Computed values

With r²SCAN, we obtain for triclinic lithium manganese oxide (Li2Mn2O5) (P-1) a crystal density of 4.16 g cm⁻³ and a cohesive energy per atom of 4.78 eV/atom.

Calculations on cubic Nb-Al-Sn compound Nb6AlSn (Pm-3) with PBE yield a cell volume per atom of 18.2 Å3/atom.

With r2SCAN+rVV10, we obtain for thiogallate-type CdAl2S4 a magnetic moment per atom of 0.00 Bohr magnetons per atom.

With r²SCAN, we obtain for zircon ThGeO4 a cell volume per atom of 14.4 Å3/atom. Experimentally, it has a volume of 14.24 Å³/atom (diffraction).

With r2SCAN+rVV10, we obtain for orthorhombic potassium silver oxide (KAgO2) (Cmcm) a K0 of 39 GPa.

Calculations on orthorhombic cesium copper thorium selenide (CsCuThSe3) (Cmcm) with PBE yield a formation enthalpy of -1.37 eV/atom.

Calculations on NbNI (P4/nmm) with r2SCAN+rVV10 yield a formation enthalpy of -0.81 eV/atom.

Calculations on trigonal IrMo2Te4I3 (P312) with r2SCAN+D4 yield a formation enthalpy of -0.25 eV/atom.

Calculations on hexagonal Co-Sn compound CoSn (P6/mmm) with r²SCAN yield a modulus of rigidity (G) of 82 GPa and an elastic modulus of 206 GPa.

With r²SCAN, we obtain for the (210) surface of YNi (Pm-3m) (no spin) a vacuum work function of 3.26 eV.

Calculations on hexagonal potassium lithium copper telluride (K2LiCuTe2) (P-6m2) with r2SCAN+rVV10 yield a cell volume per atom of 29.0 Å3/atom.

Calculations on cubic potassium manganese chloride (K2MnCl6) (Fm-3m) with r2SCAN+U+rVV10 yield a K0 of 22 GPa.